DFT results

Crystal & Symmetry & Functional & Atomic volume [Å³/atom] & experiment \\
\hline
Zr4ReGa3 & I4/mcm & GGA-PBE & 18.6 & - \\
RaRh2Si2 & I4/mmm & r²SCAN & 21.7 & - \\
LuNiB$_4$ & Cmmm, #65 & r²SCAN & 9.2 & - \\
Rb2HfSb2O6 & R-3m & HSE06 & 18.6 & - \\
spinel Y$_2$CdS$_4$ & - & r²SCAN & 25.4 & - \\
Li2CuGe & F-43m & r²SCAN & 12.9 & - \\
RbYHgS$_3$ & P2$_1$/m, #11 & r2SCAN+rVV10 & 28.5 & - \\
K$_2$SnO$_2$ & Pbcn, #60 & r²SCAN & 21.9 & - \\
Na4Tl15Te20 & P4 & r2SCAN+rVV10 & 32.6 & - \\
YbAs & Fm-3m & r2SCAN+rVV10 & 23.7 & volume = 23.12 Å³/atom (diffraction) \\
CaPdZn4 & P-6m2 & GGA-PBEsol & 16.8 & - \\
KPdH4 & Cmcm & r2SCAN+rVV10 & 13.2 & - \\
TiOF2 & P4mm & rev-vdW-DF2 & 14.5 & - \\
Zr$_3$Nb$_2$Ge$_3$B & Cmcm, #63 & r²SCAN & 16.9 & - \\
LiScNiSn & F$\bar{4}$3m, #216 & r2SCAN+rVV10 & 15.4 & - \\
NaPdTe & P4/nmm & r²SCAN & 23.2 & - \\